First-principles data

formula & space group & system & functional & remark & result & measured \\
\hline
MoNiAl & P-6m2 & - & LDA (VWN) & - & D(E) averaged from about 0.2 eV below to about 0.2 eV above EF 1.412 states/eV per atom; average Fermi velocity 2.244 10⁵ m/s; largest atomic spin magnetic moment 0.000 μ_B & - \\
kesterite-type ZnCu₂GeS₄ & - & - & PET-OMat-S (machine-learned potential) & without LO-TO splitting & top zone-centre optical mode 346 cm-1 & - \\
Zn₂LaBaGe₂ & No. 164 & - & r2SCAN meta-GGA & - & D(E) averaged from about 0.2 eV below to about 0.2 eV above EF 0.503 states/eV per atom; unscreened plasma energy averaged over polarisation directions 2.264 eV; ħω_p,ab 2.690 eV; intraband plasma energy for polarisation parallel to the c axis 0.948 eV; direction-averaged ρλ 30.50 10⁻¹⁶ Ω m²; resistivity–mean free path product in the basal plane 22.39 10⁻¹⁶ Ω m² & - \\
CdSr₂H₆ & No. 225 & - & r2SCAN meta-GGA & - & calculated direct band gap 1.644 eV & - \\
Hg₂KBSe₂S₂ & No. 31 & - & r2SCAN meta-GGA & without LO-TO splitting & top zone-centre optical mode 651 cm-1 & - \\
Ga₂CO & No. 166 & - & r2SCAN meta-GGA & - & mass per unit volume 6.328 g cm⁻³; average nearest-neighbor distance 2.029 Å; a-axis lattice constant 3.155 Å; c-axis lattice parameter 30.58 Å; average distance from the Ga site to the atoms in its nearest-neighbour shell 2.095 Å & - \\
IrGa & P63/mmc & - & HSE06 hybrid DFT & - & mean atomic volume 15.6 Å³/atom & IrGa (Pm-3m): volume = 13.55 Å³/atom (diffraction) \\
La₆Sb₃Se₂S & No. 12 & +1.5% uniaxial deformation along [010] & CHGNet 0.3.0 (machine-learned potential) & - & total energy per atom referenced to zero strain 1.610 meV per atom; stress along the uniaxial loading direction (positive for tension) 1.032 GPa & - \\
Y2Ag & I4/mcm & - & PET-OMat-S (machine-learned potential) & - & elastic modulus C11 54.84 GPa; elastic modulus C12 61.72 GPa; elastic modulus C13 38.77 GPa; elastic modulus C33 74.15 GPa; elastic modulus C44 2.34 GPa & - \\
GaSc₂YN₄ & No. 6 & - & SevenNet-0 (machine-learned potential) & - & lowest zone-center optical phonon frequency (negative if imaginary) 89.18 cm-1 & - \\
HgZnCu₂La & No. 22 & - & AM05 & - & D(E) averaged from about 0.4 eV below to about 0.4 eV above EF 0.587 states/eV per atom & - \\
ZnPtCoTa & No. 119 & - & optB86b-vdW & - & D(E) averaged from about 0.2 eV below to about 0.2 eV above EF 0.448 states/eV per atom; average Fermi velocity 2.317 10⁵ m/s & - \\
Mg₈SeSTe₆ & No. 6 & +2% uniaxial deformation along [010] & DFT (PBEsol) & - & total energy per atom referenced to zero strain 1.258 meV per atom; stress along the uniaxial loading direction (positive for tension) 0.649 GPa & - \\
AlNb2W3 & P2/m & - & DFT (PBEsol) & - & a-axis lattice constant 4.398 Å; lattice parameter b 3.295 Å; c-axis lattice parameter 7.005 Å; mass per unit volume 13.15 g cm⁻³; average nearest-neighbor distance 2.727 Å; W–neighbour distance averaged over the 8 closest atoms 2.757 Å & - \\
Pt5CdP & P4/mmm & - & r2SCAN meta-GGA & - & ΔEf -0.41 eV atom⁻¹ & - \\
Sn₂Cd₃ZnSr₂Si₂ & No. 5 & - & DFT (PBEsol) & without LO-TO splitting & top zone-centre optical mode 309 cm-1 & - \\
Pt₃SeS₃Te₂ & No. 156 & -1.2% equibiaxial strain in (0001) & r²SCAN+D3(BJ) & without LO-TO splitting & top zone-centre optical mode 319 cm-1 & - \\
PtGe₂ & No. 225 & - & TM & - & mean atomic volume 17.8 Å³/atom & PtGe2 (Pnnm): volume = 17.39 Å³/atom (diffraction) \\
PbP₂Te₄ & No. 166 & - & r²SCAN+rVV10 & doubtful & directional harmonic mean hole mass ⟨1/mh*⟩⁻¹ 0.294 m₀ & - \\
SnGe7Si4 & P1 & +0.8% biaxial strain in the (001) plane & MACE-MPA-0 (machine-learned potential) & without LO-TO splitting & top zone-centre optical mode 389 cm-1 & - \\
VAlGe & No. 129 & - & r²SCAN+D3(BJ)-ATM & - & mean atomic volume 15.2 Å³/atom & - \\
Ga₃PtLa & No. 107 & - & AM05 & - & ΔEf -0.85 eV atom⁻¹ & - \\
half-Heusler PbPtZr & - & - & HSEsol & - & calculated band gap 1.09 eV & - \\
NaB₂NbO₆ & No. 148 & - & DFT (PBEsol) & - & lowest zone-center optical phonon frequency (negative if imaginary) 144.9 cm-1; ε∞ (isotropic average) 3.834; zero-frequency electronic refractive index (directional average) 1.958; birefringence n∥ − n⊥ relative to the optic axis -0.361 & - \\